A neutral H vacancy in Ca5Sn3H (space group Fmmm) (36-atom cell, from the pure elements) was studied in r2SCAN, where its defect formation energy equals 0.87 eV.

Within HSE06, an Al-on-Zn substitution (Al_Zn) (site 1 of 3) in Mg3Zn3S4Se2 (space group Cm) (with 16.7% aluminum) is found to have a theoretical gap between filled and empty levels of 0.000 eV.

Within PBEsol, Cs2KRbTeSe5 (space group Cm) is found to have a volume of 34.1 Å³/atom.

The (11-20) surface of Ti2RhN (space group R-3m) (7.3 Å film) was studied in HSE06, where its density of states within about 0.2 eV of the Fermi level equals 0.584 states/eV per atom.

Within LDA, an Al-on-Ni substitution (Al_Ni) in Na2NiO2 (space group Immm) (with 14.3% aluminum and -0.5% equibiaxial strain parallel to (100) in the ordered crystal's frame) is found to have a theoretical widest gap near the Fermi level of 0.435 eV and a theoretical gap between filled and empty levels of 0.000 eV.

Within WC, the neutral Mo vacancy (Vac_Mo) (next to 3 Mo and 11 V) in V13Mo3 (space group Amm2) (32-atom host supercell, Mo-rich regime) (remark: doubtful: it includes the strain energy of another functional's geometry) is found to have a defect formation energy of 3.25 eV.

MgSc2CSb (space group P4/mmm) was studied in MS-PBEl, where its density of states within about 0.4 eV of the Fermi level equals 0.445 states/eV per atom.

Within HSE06+D3(BJ), a Sn-on-Se substitution (Sn_Se) (site 1 of 4) in 4Hc-TaSe2 (1 out of 24) (remark: doubtful: it includes the strain energy of another functional's geometry) is found to have a substitution energy of 1.66 eV.

The neutral Al vacancy (V_Al) in InGaAl2P4 (space group Amm2) (supercell size: 32 atoms) was studied in r2SCAN, where its net spin moment of the cell equals 1 μB and its largest spin moment on one atom equals 0.226 μB.

Within AM05, a Hg-on-In substitution (Hg_In) (site 1 of 2) in In2PbBr6 (space group R3) (1 out of 8) is found to have a theoretical widest gap near the Fermi level of 1.541 eV and a theoretical gap between filled and empty levels of 0.000 eV.

Within PBEsol, Sc4C2SbAs (space group Amm2) is found to have a volume of 16.7 Å³/atom.

WCo5Pt6 (space group Cmmm) was studied in PBEsol, where its energy of formation equals -0.12 eV/atom.

Within r2SCAN, the (110) surface of Ti4VPd3 (space group P4/mmm) (10.2 Å film) (remark: doubtful) is found to have a density of states within about 0.2 eV of the Fermi level of 0.931 states/eV per atom, a spin polarisation near the Fermi level of 7.83 % and a largest spin moment on one atom of 2.223 μB.

wurtz-stannite Ag2CdGeS4 was studied in HSE06, where its theoretical widest gap near the Fermi level equals 1.774 eV and its theoretical gap between filled and empty levels equals 1.774 eV. Measurements on Ag2CdGeS4 (Pna21) find a band gap of 2.32 eV (UV/vis/NIR diffuse reflectance).

Within TM, Re substituting for Lu in LuVO4 (space group C2/c) (1 in 4) is found to have a net spin moment of the cell of 4 μB and a largest spin moment on one atom of 2.182 μB.

The (11-20) surface of Hf2GaC (space group R-3m) (8.1 Å film) was studied in HSE06, where its density of states within about 0.2 eV of the Fermi level equals 0.376 states/eV per atom.